Calculated properties

Compound	Symmetry	Case	Functional	Remark	Result	experiment
SrAuLiSi2	I-4m2	-	r2SCAN meta-GGA	-	theoretical density 5.944 g/cc; ⟨d_NN⟩ 2.626 Å; cell length a 4.310 Å; cell parameter along the c axis 10.46 Å; average Li-site bond length (4 nearest neighbors) 2.595 Å	-
Ba2MgSbO6	Fm-3m	-	vdW-DF2	-	calculated E_gap 0.00 eV	-
AuCuCoSn	P3m1	-	DFT-LDA	-	volume per atom 16.1 Å^3/atom	-
trigonal cesium bismuth bromide	-	+1.5% equibiaxial strain in (0001)	DFT (PBEsol)	-	volume per atom 38.7 Å^3/atom	unstrained Cs3Bi2Br9 (P-3m1): volume = 38.79 Å³/atom (diffraction)
3C-barium ruthenate	-	-	HSE06 hybrid DFT	doubtful; without LO-TO splitting	highest-frequency Γ mode without LO–TO splitting 475 1/cm	BaRuO3 (9-layer polytype, R-3m): highest zone-centre phonon = 625 cm⁻¹ (single crystal, 300 K, Raman scattering)
double perovskite Cs2KInF6	-	-	HSE06 hybrid DFT	-	calculated E_gap 7.71 eV	-
PtGe2	Pnnm	-2% biaxial strain in the (001) plane	r2SCAN meta-GGA	-	calculated E_gap 0.00 eV	unstrained PtGe2 (Pnnm): band gap = 0 eV (metallic, no gap)
AgTlTe	Pnma	+1.6% biaxial strain parallel to (001), zero out-of-plane strain	r2SCAN meta-GGA	-	energy relative to the unstrained structure 3.595 meV atom⁻¹; average of the two in-plane principal stresses (tension taken as positive) 1.208 GPa	-
Pt5Au	P2/m	-	DFT (PBEsol)	-	DOS within ~0.4 eV of E_F 1.311 states/eV per atom; frequency of the highest optical mode at Γ in the computed cell 194.1 1/cm	-
MgPdCuGe	F-43m	-	DFT-LDA	-	volume per atom 14.1 Å^3/atom	-
SrMgAg2Ga2	P-3m1	-	PET-OMAD-S (machine-learned potential)	-	c44 23.60 GPa; ν_VRH 0.272; polycrystalline longitudinal sound velocity 3.888 km s⁻¹; isotropic aggregate V_S 2.176 km s⁻¹; θ_D from elastic constants 260.3 K	-
MgGa2Se3Te	P1	-	SevenNet-0+D3(BJ) (machine-learned potential)	-	B_0 40 GPa	-
BaSn2S3	C2/c	-	HSE06 hybrid DFT	-	calculated E_gap 2.17 eV	-
w-aluminum nitride	-	sheared by +2.25% between the [0001] and [1-100] axes	r2SCAN meta-GGA	-	lowest ω_opt(Γ) (< 0 if imaginary) 249.6 1/cm; κ_l,avg (300 K) 332.2 W/mK; κ_lat ⊥ c at 300 K 345.8 W/mK; κ_L along the c axis at 300 K 305.1 W/mK; κ_l,avg (300 K, no isotope scattering) 332.6 W/mK	unstrained AlN (P63mc): thermal conductivity = 285 W/(m K) (295 K); unstrained AlN (hexagonal, P63mc): thermal conductivity = 285 W/(m K)
Ba2LaRuO6	P-1	+1% biaxial strain parallel to (100), zero out-of-plane strain	r2SCAN meta-GGA	not the ground state	highest spin magnetic moment among all atomic sites 1.831 μB; energy relative to the unstrained structure 2.749 meV atom⁻¹; average of the two in-plane principal stresses (tension taken as positive) 2.752 GPa	unstrained Ba2LaRuO6 (P-1): ordered moment = 1.96 μB (powder, for Ru, neutron diffraction)
Hf2Rh	P-3m1	-	SevenNet-l3i5 (machine-learned potential)	-	lowest ω_opt(Γ) (< 0 if imaginary) 56.80 1/cm	-
Sr4PtAu	P4/mmm	-	DFT (PBEsol)	-	heat of formation -0.54 eV atom⁻¹	-
ordered AgGaTe0.5S1.5	C2	-	DFT (PBEsol)	-	B_0 63 GPa	-
SrCdOTe	Cmc21	-	HSE06 hybrid DFT	-	theoretical density 5.382 g/cc; ⟨d_NN⟩ 2.403 Å; cell length a 4.307 Å; unit-cell edge length b 14.75 Å; cell parameter along the c axis 6.675 Å; average distance between Cd and its 2 nearest neighbours 2.183 Å	-
CaCu	Cmcm	-	DFT-LDA	without LO-TO splitting	highest-frequency Γ mode without LO–TO splitting 216 1/cm	-
Ba2CdO3	C2/c	lattice fixed to that of Ba2ZnO3	HSE06 hybrid DFT	-	calculated lowest direct band-gap energy E_dir 3.747 eV	-
ordered Hf0.5Ti0.5SnC2	P3m1	-1% equibiaxial strain in (11-20)	PET-OMAD-S (machine-learned potential)	-	energy relative to the unstrained structure 2.322 meV atom⁻¹; average of the two in-plane principal stresses (tension taken as positive) -2.400 GPa	-
NaRuF6	R-3	+1% equibiaxial strain in (0001)	r2SCAN meta-GGA	doubtful: two programs disagree under PBEsol	cell length a 5.283 Å; cell parameter along the c axis 14.63 Å; ε_zz (z normal to the (0001) plane) -0.629 %	unstrained NaRuF6 (R-3): a = 5.31, c = 14.77 Å (powder XRD)
HfZrTiS6	P3m1	+0.75% axial strain in the [11-20] direction	rVV10	-	cell length a 3.618 Å; cell parameter along the c axis 17.35 Å; theoretical density 4.287 g/cc; mean lateral strain ε_lat -0.120 %	-
CoZnSn2O6	R3	-	PBEsol+SOC	-	DOS within ~0.2 eV of E_F 0.237 states/eV per atom; highest spin magnetic moment among all atomic sites 2.579 μB; maximum absolute site-resolved orbital moment m_orb 0.157 μB	-
Sc2GaAlN4	C2/m	at 2 GPa	r2SCAN meta-GGA	-	distance from Ga to its farthest first-shell neighbor 2.138 Å; relative volume variation -0.857 %	-
Sr2IrH5	I4mm	+1.2% axial strain in the [001] direction	PET-OMAD-S (machine-learned potential)	-	volume per atom 13.5 Å^3/atom	-
Ti2CoAl8	P4/mmm	-	DFT (PBEsol)	-	DOS within ~0.4 eV of E_F 0.472 states/eV per atom; G_Hill 77.34 GPa; Hill Young's modulus E_H 190.1 GPa; c11 223.7 GPa; c12 56.00 GPa; c13 67.84 GPa	-
gallium tantalate	C2/m	lattice fixed to that of InTaO4	rVV10	-	calculated lowest direct band-gap energy E_dir 3.587 eV	-
Ag9Pt	P4/mmm	-	PET-OMat-S (machine-learned potential)	-	B_0 97 GPa	-
Zn3TaVO8	Cmc21	-	AK13	doubtful	electron effective mass m* 5.15 m₀	-
Ag2B	P63/mmc	-	r²SCAN+SOC	-	DOS within ~0.2 eV of E_F 0.344 states/eV per atom	-